Simulation summary

Q: What does rev-vdW-DF2 give for TiMoS3Se (P3m1, #156) (+1.5% biaxial strain in the (0001) plane)?
A: The lattice parameter along the a axis is 3.323 Å, the unit-cell edge length c is 24.44 Å, the crystallographic density Dx is 4.533 g/cm^3, the mean nearest-neighbor separation is 2.454 Å, the minimum distance from Mo to its nearest neighbors is 2.433 Å and the longest center-to-vertex distance in the Mo coordination polyhedron is 2.554 Å.

Q: What does DFT-r2SCAN give for wurtzite InN (P63mc)?
A: The V/N is 15.6 A^3/atom.
In experiments on InN (P63mc), the volume is 15.39 Å³/atom (diffraction).

Task: estimate the r²SCAN+rVV10 result for high quartz (SiO2) (remark: doubtful: it includes the strain energy of another functional's geometry).
Answer: relative energy E_rel (reference: C2221 structure) -7.52 meV per atom

Task: estimate the PET-MAD-S 1.6 (machine-learned potential) result for C49 TiSi2 (Cmcm, #63).
Answer: E_form -0.55 eV/atom
In experiments on TiSi2 (Fddd), the formation enthalpy is -170 kJ/mol (give or take 0.029, by high-temperature calorimetry).

Q: What does DFT-PBE give for Cu2Al2SbPCl2 (C2, #5)?
A: The calculated min. direct gap is 1.570 eV.

Q: What does DFT-HSE06 give for ordered Cd0.5Zn0.5S0.5Se0.5 (P3m1, #156)?
A: The calculated band gap Eg is 1.63 eV.
As measured, Cd0.5Zn0.5S0.5Se0.5 (wurtzite, P63mc) has a band gap of 2.43 eV (film, 300 K, optical transmission).

Task: estimate the PBE0@PBE result for wurtzite BP.
Answer: calculated min. direct gap 4.268 eV
Experiment gives BP (F-43m) a smallest direct gap of 4.25 eV (film, photo- and electroreflectance).

Q: What does HSEsol give for ScAlN2 (P3m1)?
A: The calculated min. direct gap is 4.426 eV.